DFT results

Crystal & Space group & System & Method & Remark & Highest Γ-point phonon frequency [cm^-1] & observed \\
\hline
ordered Sn$_{0.125}$Ge$_{0.125}$Si$_{0.75}$ & Pmm2 & - & GFN1-xTB (tight binding) & without LO-TO splitting & 461 & - \\
Ba$_{3}$Sc$_{2}$S$_{6}$ (barium scandium sulfide) & I4/mmm & - & PET-OMat-S (machine-learned potential) & without LO-TO splitting & 397 & - \\
intermetallic PtIr$_{2}$ & P$\bar{3}$m1 & - & r2SCAN meta-GGA & without LO-TO splitting & 186 & - \\
Pt$_{3}$Te$_{2}$ (platinum telluride) & R32 & - & HSE06 hybrid DFT & without LO-TO splitting & 186 & - \\
Ag$_{2}$WS$_{4}$ (silver tungsten sulfide) & I$\bar{4}$2m & +3% uniaxial strain along [100] & r2SCAN+rVV10 & without LO-TO splitting & 453 & - \\
Cs$_{2}$HgPbS$_{4}$ (cesium mercury lead sulfide) & C2 & - & r2SCAN meta-GGA & without LO-TO splitting & 339 & - \\
half-Heusler TaPtGa & - & - & DFT-LDA & without LO-TO splitting & 206 & - \\
1T-NbTe$_{2}$ & P$\bar{3}$m1 & - & rVV10 & without LO-TO splitting & 244 & NbTe2 (monoclinic distorted 1T, C2/m): highest zone-centre phonon 254.1 cm⁻¹ (Raman spectroscopy) \\
SnHfO$_{3}$ (tin hafnium oxide) & P2$_{1}$/m & - & GGA-PBEsol & without LO-TO splitting & 662 & - \\
GaAl$_{4}$N$_{2}$As$_{3}$ & I$\bar{4}$m2 & - & HSE06 hybrid DFT & without LO-TO splitting & 574 & - \\
ordered CaIn$_{1.5}$Ga$_{0.5}$Te$_{4}$ & Pm & - & HSE06 hybrid DFT & without LO-TO splitting & 220 & - \\
In2PSb & R3m & - & MACE-MPA-0+D3(BJ) (machine-learned potential) & without LO-TO splitting & 319 & - \\
SrTi$_{2}$C$_{2}$ (strontium titanium carbide) & I4/mmm & - & GGA-PBEsol & without LO-TO splitting & 566 & - \\
intermetallic Ta$_{4}$RhAu$_{3}$ & I4/mmm & - & r2SCAN meta-GGA & without LO-TO splitting & 195 & - \\
intermetallic TaVIr$_{6}$Al$_{4}$ & I4/mmm & +2.4% uniaxial strain along [001], other dimensions held & GGA-PBEsol & without LO-TO splitting & 379 & - \\
RbMnSe$_{2}$ (rubidium manganese selenide) & I$\bar{4}$m2 & - & r2SCAN meta-GGA & without LO-TO splitting & 250 & - \\
intermetallic AlRuGa & Pmmm & - & SOGGA & without LO-TO splitting & 390 & - \\
MgScNO & P4/mmm & at 10 GPa & PET-OMAD-S (machine-learned potential) & without LO-TO splitting & 578 & - \\
HfNiZn2 & F-43m & - & DFT-LDA & without LO-TO splitting & 214 & - \\
ZrNbGe$_{2}$Sb$_{2}$ & P4mm & - & PET-MAD-S 1.6 (machine-learned potential) & without LO-TO splitting & 225 & - \\
Sc$_{2}$Si$_{4}$O$_{11}$ & P$\bar{1}$ & - & MACE-MPA-0+D3(BJ) (machine-learned potential) & without LO-TO splitting & 1024 & - \\
hexagonal diamond Si & P63/mmc & - & WC & without LO-TO splitting & 511 & highest zone-centre phonon 516 cm⁻¹ (4-layer polytype, powder, Raman at room temperature) \\
intermetallic Mn$_{2}$FeNi & Pmm2 & at 2 GPa & HSE06 hybrid DFT & without LO-TO splitting & 335 & - \\
KAuBr$_{2}$ (potassium gold bromide) & P6$_{3}$/mmc & - & AM05 & without LO-TO splitting & 257 & - \\
ordered InP$_{0.6}$Sb$_{0.4}$ & R3m & - & r2SCAN meta-GGA & without LO-TO splitting & 315 & - \\
intermetallic SrYZn & I4/mmm & - & PET-OMAD-S (machine-learned potential) & without LO-TO splitting & 156 & - \\
SrZrF$_{6}$ (strontium zirconium fluoride) & Fm$\bar{3}$m & - & r2SCAN meta-GGA & without LO-TO splitting & 617 & - \\
intermetallic CoAl & P2$_{1}$3 & - & SevenNet-l3i5 (machine-learned potential) & without LO-TO splitting & 376 & - \\
coesite (SiO$_{2}$) & C2/c & -1.2% biaxial strain in the (100) plane & r2SCAN meta-GGA & without LO-TO splitting & 1253 & unstrained SiO2 (rutile (stishovite), P42/mnm): highest zone-centre phonon 967 cm⁻¹ (Raman scattering) \\
LiBiF$_{6}$ (lithium bismuth fluoride) & P312 & - & DFT-LDA & without LO-TO splitting & 528 & - \\
ordered Hg$_{0.25}$Zn$_{0.75}$Se$_{0.75}$Te$_{0.25}$ & R3m & - & PET-OMAD-S (machine-learned potential) & without LO-TO splitting & 229 & - \\
Sr$_{2}$TeBr$_{2}$ & R$\bar{3}$m & +2.25% uniaxial strain along [0001] & MACE-MPA-0+D3(BJ) (machine-learned potential) & without LO-TO splitting & 152 & - \\